1T-PtSe2 [P-3m1], +2.25% biaxial strain in the (0001) plane, other dimensions held by rev-vdW-DF2 => density of states within about 0.2 eV of the Fermi level 0.290 states/eV per atom, mean Fermi velocity 4.216 10⁵ m/s, energy relative to the unstrained cell 14.36 meV/atom, mean in-plane stress, positive in tension 4.780 GPa
Ti6O [P-31c], biaxial ε∥ = +3.6%, (10-10) plane by GGA-PBEsol => density of states within about 0.4 eV of the Fermi level 0.940 states/eV per atom, energy relative to the unstrained cell 23.24 meV/atom, mean in-plane stress, positive in tension 7.347 GPa
Mo6Ni7 [R-3m], +3% [1-100] uniaxial strain, lateral dimensions fixed by GGA-PBEsol => calculated band gap 0.0 eV
TiCo2 [Cmmm] by GGA-PBEsol => magnetic moment 0.1 μB per atom
CoIn3 [P4_2/mnm] by r²SCAN => volume 21 Å³ per atom; vs experiment: volume 20.68 Å³/atom (diffraction)
MnP-type RuP, under an applied pressure of 8 GPa by PBEsol+DMFT => calculated band gap 0.0 eV
H8N2ClF [F-43m], under an applied pressure of 7.5 GPa by DD-PBE0 => calculated smallest direct gap 9.893 eV
NaLiCrO4 [I-4] by HSE => calculated band gap 4.6 eV
Ga3AlSe3S [P3m1] by PET-MAD-S 1.6+D3(BJ) (machine-learned potential) => lowest optical phonon at the zone centre (negative if imaginary) 13.51 cm⁻¹
PbSn2S3 [P-3m1], at the lattice parameters of PbSn2Se3 by evGW@r²SCAN => calculated band gap 0.4 eV
Sr2FeIr4Ge3 [P-4m2], -0.75% uniaxial strain parallel to [110] by GGA-PBEsol => magnetic moment 0.3 μB per atom
Zr3TiHf2Ge4 [Amm2] by r²SCAN => volume 19 Å³ per atom